Computed values

Task: estimate the PBE result for PuZn2Al2 in No. 139.
Answer: volume 19.0 Å³/atom

Q: What does r2SCAN+rVV10 give for Cs2Tl5SbF10 in No. 1?
A: The volume is 22.5 Å³/atom.

Q: What does PBE give for Sc2FeIr5B2 in No. 127?
A: The volume is 13.5 Å³/atom.
In experiments on Sc2FeIr5B2 (P4/mbm), the volume is 13.30 Å³/atom (diffraction).

Q: What does r2SCAN+rVV10 give for CsAu2P in No. 129?
A: The volume is 28.4 Å³/atom.